Q: What does GGA-PBEsol give for rhombohedral Y₂Co₃Ge [R3̄m, no. 166]?
A: The elastic Debye temperature is 342.1 K.

Q: What does GGA-PBEsol give for tetragonal VNiPt₂ [P4/mmm, no. 123]?
A: The elastic constant C12 is 213.4 GPa, the elastic constant C13 is 193.9 GPa, the elastic constant C33 is 369.3 GPa, the elastic constant C44 is 141.2 GPa, the largest spin moment on one atom is 1.162 μB and the Poisson's ratio (Hill average) is 0.295.

Q: What does HISS+SOC give for Ca3PBrI2 [Pm]?
A: The computed band gap is 3.26 eV.

As measured, unstrained InSb (F-43m) has a volume of 33.98 Å³/atom (diffraction).
Task: estimate the DFT-LDA result for wurtzite InSb (-0.75% uniaxial deformation along [0001]).
Answer: volume 33.6 Å³ per atom

Q: What does HSE give for trigonal CdZn₂S₃ [P3m1, no. 156] (at a pressure of 1.5 GPa)?
A: The volume is 21.3 Å³ per atom.

Q: What does r²SCAN give for monoclinic CsNaCdO₂ [C2/m, no. 12]?
A: The lattice constant a is 12.21 Å, the lattice constant b is 3.909 Å, the lattice constant c is 8.318 Å, the density is 5.119 g/cm³, the mean distance to the nearest neighbour is 2.334 Å and the β of the conventional cell is 100.9 °.

Task: estimate the GGA-PBEsol result for trigonal Sn₅MgS₄Te₂ [P3m1, no. 156].
Answer: volume 32.6 Å³ per atom

Q: What does GGA-PBEsol give for tetragonal SrTiPt₂Al [I4̄m2, no. 119]?
A: The volume is 19.8 Å³ per atom.

Q: What does PET-OMAD-S (machine-learned potential) give for rhombohedral BiSb₃SeTe₅ [R3m, no. 160] (remark: doubtful: it includes the strain energy of another functional's geometry)?
A: The formation energy is -0.18 eV per atom.

Q: What does HSE give for trigonal KAgPbF₆ [P312, no. 149]?
A: The computed smallest direct gap is 3.324 eV, the shear modulus (Hill average) is 8.04 GPa, the Young's modulus (Hill average) is 21.29 GPa, the elastic constant C11 is 42.15 GPa, the elastic constant C12 is 27.00 GPa and the elastic constant C13 is 13.26 GPa.

Q: What does HSE give for RbSc2Cl7 [Cmmm] (-3% biaxial strain in the (001) plane)?
A: The computed smallest direct gap is 3.859 eV.

Q: What does rVV10 give for monoclinic ZnThBr₆ [C2/m, no. 12]?
A: The volume is 32.0 Å³ per atom.

Q: What does r²SCAN give for rhombohedral CsTlO₂ [R3̄m, no. 166] (-0.75% biaxial strain parallel to (0001))?
A: The lowest optical phonon at the zone centre (negative if imaginary) is 51.99 cm⁻¹, the mean electronic relative permittivity is 5.066 and the long-wavelength refractive index (mean over directions) is 2.251.

Q: What does GGA-PBEsol give for tetragonal ScAg₂Ga₂ [I4/mmm, no. 139]?
A: The volume is 18.0 Å³ per atom.

Q: What does MACE-MPA-0 (machine-learned potential) give for trigonal LaRuBiO₆ [P312, no. 149]?
A: The lowest optical phonon at the zone centre (negative if imaginary) is 59.30 cm⁻¹.

Q: What does PET-OMat-S (machine-learned potential) give for tetragonal YOs₂Al₂B [P4/mmm, no. 123]?
A: The shear modulus (Hill average) is 94.21 GPa, the Young's modulus (Hill average) is 235.2 GPa, the elastic constant C11 is 390.1 GPa, the elastic constant C12 is 75.57 GPa, the elastic constant C13 is 56.81 GPa and the elastic constant C33 is 267.7 GPa.

Q: What does PBEsol+D3(BJ) give for cubic LiGaC [F4̄3m, no. 216]?
A: The formation energy is 0.09 eV per atom.

Q: What does r2SCAN+D3(BJ)-ATM give for orthorhombic Cs₂KMoBr₃F₃ [Fmm2, no. 42]?
A: The largest spin moment on one atom is 1.897 μB.

Q: What does HISS give for triclinic Ag₂ScGaSSe₃ [P1, no. 1]?
A: The bulk modulus is 56 GPa.

Task: estimate the rVV10 result for Ti2MoTe6 [C2/m].
Answer: computed band gap 0.00 eV

Q: What does r2SCAN-L give for Nb6Pt3CuNi2 [C2/m] (at 10 GPa)?
A: The computed band gap is 0.00 eV.

Q: What does DSH give for monoclinic Rb₂Li₂ThO₄ [C2/m, no. 12] (+1.5% biaxial strain parallel to (010))?
A: The computed smallest direct gap is 6.793 eV.

Task: estimate the r²SCAN result for Ti3Pt3Ge2Si [P3m1].
Answer: volume 17.3 Å³ per atom

Task: estimate the GGA-PBEsol result for rhombohedral MgIn₂SnO₆ [R3, no. 146] (+1% [11̄00] uniaxial strain, lateral dimensions fixed).
Answer: energy relative to the unstrained cell 1.021 meV/atom and uniaxial stress, positive in tension 2.705 GPa